At the PBE level, ZrSiC2 (P6_3mc) (remark: without LO-TO splitting) shows a highest zone-center phonon of 782 cm-1.
According to RPBE, a sheet of NbWS4 (remark: doubtful: it includes the strain energy of another functional's geometry) has a formation energy of -0.85 eV/atom.
According to PBEsol, niobium phosphide (NbP) (P-6m2) (-0.75% biaxial strain in the (0001) plane) has a strain normal to the (0001) plane of 0.561 %.
According to LDA, copper chromium sulfide (CuCrS2) (R3m) (+1% biaxial strain in the (0001) plane) has a magnetic moment of 0.75 μB/atom.
According to GFN1-xTB (tight binding), nickel silicide (NiSi2) (Fm-3m) (-1.5% uniaxial strain along [110]) has a volume of 15.1 Å³/atom. Experimentally, unstrained NiSi2 (Fm-3m) has a volume of 13.17 Å³/atom (diffraction).
According to MS2, 2H-PbI2 (-1.2% biaxial strain in the (0001) plane) has a hole mass (harmonic mean over directions) of 0.659 m_e.
At the rVV10 level, K2MgF2Cl2 (I4/mmm) shows a hole mass (harmonic mean over directions) of 1.661 m_e.
At the PBEsol level, cobalt silicide (Co3Si) (P6_3/mmc) (no spin) shows a computed band gap of 0.00 eV. Experimentally, Co3Si (phase not stated) has a band gap of 0 eV (metallic, no gap).
According to PBE+U, potassium manganese tin oxide (K2MnSn2O6) (C222_1) has a lattice constant a of 6.830 Å, a lattice constant b of 10.91 Å and a lattice constant c of 11.61 Å.
At the PBE level, ordered In1.5Al0.5O3 (R3) (+2.4% biaxial strain in the (0001) plane) shows a lattice constant a of 5.521 Å, a lattice constant c of 13.98 Å, a density of 6.308 g/cm³, a mean distance to the nearest neighbour of 2.042 Å, a shortest distance from O to its first shell of neighbours of 1.961 Å and a longest distance from O to its first shell of neighbours of 2.333 Å.
At the PET-OMat-S (machine-learned potential) level, a nanosheet of tungsten selenide (WSe2) (+2% biaxial strain in its plane) shows an energy relative to the unstrained cell of 10.62 meV/atom and a mean in-plane stress, positive in tension of 2.598 N/m.
According to PBEsol, intermetallic Ru2Co (P-62m) has a volume of 12.3 Å³/atom.
According to LDA, ruthenium niobium oxide (RuNbO4) (Cmmm) has a density of states within about 0.2 eV of the Fermi level of 0.671 states/eV per atom.
According to MACE-MPA-0 (machine-learned potential), lithium niobium bismuth oxide (Li2NbBiO6) (R3) has an elastic constant C44 of 18.00 GPa, a Poisson's ratio (Hill average) of 0.327, a longitudinal speed of sound in a polycrystal of 4.557 km/s, a transverse speed of sound in a polycrystal of 2.311 km/s and an elastic Debye temperature of 332.8 K.
According to MACE-MPA-0 (machine-learned potential), ordered Zr0.25Ti0.75N (Pm-3m) (+2% uniaxial strain along [001]) has an energy relative to the unstrained cell of 5.236 meV/atom and a uniaxial stress, positive in tension of 7.750 GPa.
At the r2SCAN+rVV10 level, intermetallic AgBi2 (R-3m) shows a formation energy of 0.19 eV/atom.